Simulation summary

[DFT-PBEsol] ordered Hf0.25Zr0.75Se2 (R-3m): calculated band gap = 0.00 eV
[DFT-PBE] InB2N3 (Cm), +3% shear deformation between [100] and [010]: calculated band gap = 2.33 eV
[GW (G0W0@PBEsol)] MgBaSe2 (R-3m), under an applied pressure of 6 GPa: calculated band gap = 2.49 eV
[HSE06@PBE] wurtzite ZnO: calculated band gap = 2.46 eV; vs lab value: band gap 3.2 eV (bulk)
[GW (G0W0@PBE)] ScAlN2 (P-6m2): calculated band gap = 2.69 eV
[PBE+D3(BJ)] ordered W0.75Mo0.25S2 (Imm2), biaxially strained by -1.6% in the (010) plane: calculated band gap = 0.88 eV; vs lab value: W0.75Mo0.25S2 (alloy, P63/mmc): band gap 2.27 eV (1 layer, 300 K, scanning tunnelling spectroscopy)
[DFT-PBEsol] FeCdMg2O4 (P4/mmm), under an applied pressure of 5 GPa: calculated band gap = 0.00 eV
[WC] InFeNP (Pmm2), +1.5% biaxial strain in the (001) plane: calculated band gap = 0.00 eV
[HSE06@PBE] high quartz (SiO2), uniaxial strain ∥ [1-100]: +2.4%: calculated band gap = 7.32 eV; vs lab value: unstrained SiO2 (quartz, P3121): band gap 9.0 eV (approximate)
[HSE06@PBE] ZrCl2, 2D form: calculated band gap = 1.15 eV
[DFT-PBE] Ta2LaNaO6 (P4/mmm), biaxially strained by +1% in the (110) plane: calculated band gap = 0.00 eV
[DFT-PBEsol] Ga3AlN3P (P3m1), +4.5% shear strain between [0001] and [1-100]: calculated band gap = 0.00 eV